- La₂P₄O₁₃ (space group No. 20): r2SCAN mean atomic volume 15.5 Å³/atom
- V₃SiC₂ (space group No. 194): r2SCAN mean atomic volume 10.4 Å³/atom
- Sc3AgN (space group Pm-3m): r2SCAN mean atomic volume 17.3 Å³/atom
- Pb₁₅Zr₁₆OsO₄₈ (lead zirconium osmium oxide) (space group No. 1): r2SCAN mean atomic volume 14.6 Å³/atom
- intermetallic Sc₂MgHf (space group No. 25): PBEsol mean atomic volume 22.4 Å³/atom
- O3-CrKS₂: r2SCAN+rVV10 mean atomic volume 20.1 Å³/atom [experiment: volume = 19.99 Å³/atom (diffraction)]
- Cd₂CoBr₆ (cadmium cobalt bromide) (space group No. 162): r2SCAN+rVV10 mean atomic volume 27.4 Å³/atom
- chalcopyrite ZnSiAs₂: r2SCANh mean atomic volume 21.4 Å³/atom